{"formula": "rhombohedral Mg₃Zn₄O₇", "sg": "No. 160", "case": "R3m-ordered, unlike-pair fraction 14%", "xc": "MACE-MPA-0 (machine-learned potential)", "energy per atom referenced to the R3m-ordered phase with 29% unlike pairs [meV atom⁻¹]": 3.277}
{"formula": "As2ScSbSe2Te4", "case": "sheet", "xc": "PBE", "remark": "doubtful", "electron affinity χ [eV]": 4.80}
{"formula": "Bi2Te2Se", "case": "sheet, +2% biaxial strain in its plane", "xc": "WC", "harmonic mean of the directional hole effective masses [mₑ]": 0.550}
{"formula": "tetragonal ordered AgCl₀.₈Br₀.₂", "sg": "No. 139", "xc": "PBE", "harmonic mean of the directional hole effective masses [mₑ]": 0.587}
{"formula": "cubic tin(IV) nitride", "sg": "No. 220", "case": "pressure: 20 GPa", "xc": "PBEsol", "volume per atom [Å^3/atom]": 11.2}
{"formula": "BaLaAlO4", "sg": "I4mm", "xc": "SevenNet-0 (machine-learned potential)", "bulk modulus B [GPa]": 121}
{"formula": "cubic AuPdPtSn", "sg": "No. 216", "case": "using the AuCuPtSn cell parameters", "xc": "PBE", "D(E) averaged from about 0.2 eV below to about 0.2 eV above EF [states/eV per atom]": 0.398, "mean carrier speed at the Fermi energy [10⁵ m/s]": 9.368}
{"formula": "monoclinic tantalum(V) chloride", "sg": "No. 14", "xc": "optB88-vdW", "calculated minimum direct energy gap [eV]": 2.620}
{"formula": "AlN", "sg": "Fm-3m", "xc": "PBEsol", "Poisson's ratio (Voigt–Reuss–Hill average)": 0.167, "polycrystalline longitudinal sound velocity [km/s]": 11.72, "polycrystalline transverse sound velocity [km/s]": 7.409, "elastic Debye temperature θD [K]": 1200, "measured": "AlN (P63mc): Poisson's ratio = 0.25 (ceramic, hot-pressed), longitudinal speed of sound = 10.45 km/s (ceramic, sintered, 4-6 um grains, 1-2% voids), Debye temperature = 950 K; AlN (wurtzite, P63mc): transverse speed of sound = 6333 m/s, or 6.333 km/s"}
{"formula": "cubic iron monoaluminide", "sg": "No. 221", "case": "uniaxial strain ∥ [001]: -2%", "xc": "MACE-MPA-0 (machine-learned potential)", "volume per atom [Å^3/atom]": 11.6, "measured": "unstrained FeAl (Pm-3m): volume = 12.32 Å³/atom (diffraction)"}
{"formula": "orthorhombic HfZr₂GeO₈", "sg": "No. 38", "case": "pressure: 1.5 GPa", "xc": "PBEsol", "volume per atom [Å^3/atom]": 10.8}
{"formula": "orthorhombic Sn₂TiTaO₆", "sg": "No. 25", "case": "+1% biaxial strain parallel to (001)", "xc": "r2SCAN", "longest Ta–neighbour distance in the first coordination sphere [Å]": 2.171, "relative change in the (001) interplanar spacing [%]": -1.716}
{"formula": "orthorhombic ScLuAl₂O₆", "sg": "No. 51", "xc": "PBEsol", "harmonic mean of the directional hole effective masses [mₑ]": 1.222}
{"formula": "trigonal HfWNbC₃", "sg": "No. 156", "xc": "PBE", "calculated band gap [eV]": 0.00}
{"formula": "rhombohedral InAlZnO₄", "sg": "No. 160", "xc": "PBE", "lowest ω_opt(Γ) (< 0 if imaginary) [cm⁻¹]": 92.23}
{"formula": "C49 titanium disilicide", "case": "uniaxial strain ∥ [010]: +2%", "xc": "LDA", "D(E) averaged from about 0.2 eV below to about 0.2 eV above EF [states/eV per atom]": 0.269}
{"formula": "As", "sg": "Im-3m", "xc": "LDA", "bulk modulus B [GPa]": 98, "measured": "As (R-3m): bulk modulus = 63.1 GPa (298 K)"}
{"formula": "cubic SrHfO3", "sg": "Pm-3m", "xc": "PET-MAD-S 1.6 (machine-learned potential)", "modulus of rigidity (Hill average) [GPa]": 106.2, "Young's modulus E in the Hill approximation [GPa]": 262.8, "c11 [GPa]": 362.7, "c12 [GPa]": 69.18, "c44 [GPa]": 85.32, "Poisson's ratio (Voigt–Reuss–Hill average)": 0.238, "measured": "SrHfO3 (orthorhombic perovskite, Pnma): shear modulus = 87.9 GPa (ceramic, 298 K, 91% dense, ultrasonic pulse-echo); SrHfO3 (perovskite, Pnma): Young's modulus = 194 GPa"}
{"formula": "tetragonal titania", "sg": "No. 137", "case": "pressure: 16 GPa", "xc": "PBEsol", "volumetric change [%]": -7.632}
{"formula": "In2Al2PSb3", "sg": "R3m", "xc": "PBE", "formation energy [eV per atom]": -0.16}
{"formula": "trigonal TaMoS₃Te", "sg": "No. 156", "xc": "r2SCAN+rVV10", "D(E) averaged from about 0.2 eV below to about 0.2 eV above EF [states/eV per atom]": 0.632}
{"formula": "gamma-MoC", "sg": "P-6m2", "xc": "PBE", "theoretical density [g/cm³]": 8.638, "mean distance to the closest neighbouring atom [Å]": 2.196, "unit-cell parameter a [Å]": 2.913, "lattice constant c [Å]": 2.824, "average distance from the C site to its 6 nearest neighbors [Å]": 2.196, "measured": "density = 8.7 g/cm³ (γ, hexagonal), a = 2.9, c = 2.81 Å (simple hexagonal)"}
{"formula": "monoclinic LaZr₃Si₄", "sg": "No. 6", "case": "-2.25% biaxial strain parallel to (001)", "xc": "r2SCAN", "longest Si–neighbour distance in the first coordination sphere [Å]": 3.239, "relative change in the (001) interplanar spacing [%]": 2.257}
{"formula": "In4PAs3", "sg": "Cmmm", "xc": "SevenNet-l3i5 (machine-learned potential)", "bulk modulus B [GPa]": 61}
{"formula": "orthorhombic ordered Ta₀.₅Nb₀.₅Bi", "sg": "No. 44", "xc": "PET-MAD-S 1.6+D3(BJ) (machine-learned potential)", "bulk modulus B [GPa]": 125}
{"formula": "trigonal Sn₂Pb₃Si₃", "sg": "No. 156", "xc": "PBE", "formation energy [eV per atom]": 0.38}
{"formula": "ZrSnS₂Se₂", "case": "isolated sheet", "xc": "HSE06", "calculated minimum direct energy gap [eV]": 1.222}
{"formula": "tetragonal PtZnO₂", "sg": "No. 129", "case": "-1.5% biaxial strain parallel to (001)", "xc": "rev-vdW-DF2", "energy relative to the unstrained structure [meV atom⁻¹]": 9.299, "half-trace of the in-plane stress tensor (compression negative) [GPa]": -7.973}
{"formula": "monoclinic LaScNb₂O₈", "sg": "No. 5", "xc": "MACE-MPA-0+D3(BJ) (machine-learned potential)", "volume per atom [Å^3/atom]": 12.6}
{"formula": "rhombohedral Si₂CGe", "sg": "No. 160", "case": "-1% biaxial strain parallel to (0001)", "xc": "GFN1-xTB (tight binding)", "volume per atom [Å^3/atom]": 16.3}
{"formula": "monoclinic Ta₂N₂PI", "sg": "No. 7", "xc": "PBEsol", "remark": "doubtful: it includes the strain energy of another functional's geometry", "formation energy [eV per atom]": -0.65}
{"formula": "rhombohedral MgCoO₃", "sg": "No. 148", "xc": "PBE", "unit-cell parameter a [Å]": 4.944, "lattice constant c [Å]": 13.65, "theoretical density [g/cm³]": 4.526, "mean distance to the closest neighbouring atom [Å]": 1.906}